- NbWS3Se (#156), neutral antisite tungsten on the selenium sublattice, 24-atom supercell, referenced to the pure elements: rev-vdW-DF2 E_form 4.6 eV
- Ge2Si (Pm), neutral O interstitial, 24-atom cell, Si-rich: vdW-DF-cx (remark: doubtful: it includes the strain energy of another functional's geometry) E_form -3.1 eV
- GeS (#160), (11-20) slab, slab thickness = 11.3 Å: PBEsol electron affinity (EA) 4.1 eV; vs experimental value: GeS (Pnma): electron affinity 4.11 eV (photoemission ionisation energy minus band gap)
- Y3ThP8 (#6): PET-OMat-S (machine-learned potential) atomic volume 20 Å^3/atom
- MgIn2TiN4 (#187), (11-20) slab, slab thickness = 8.8 Å: HSE06 VBM depth below vacuum 4.9 eV
- SrCdAlSi2 (#156), (11-20) slab, slab thickness = 6.5 Å: PBE surface energy γ 0.7 J m⁻²
- SnGe2SeTe2 (#156), (11-20) slab, slab thickness = 8.3 Å: PBEsol average nearest-neighbor distance 2.708 angstrom, vertical distance between the film's topmost and bottommost nuclei 6.530 angstrom, min. internuclear distance 2.590 angstrom
- fluorite-type CoSi2 (Fm-3m): PBE (remark: doubtful: it includes the strain energy of another functional's geometry) enthalpy of formation -0.4 eV/atom; vs experimental value: formation enthalpy -24.6 kcal/mol, or -0.356 eV/atom (298 K)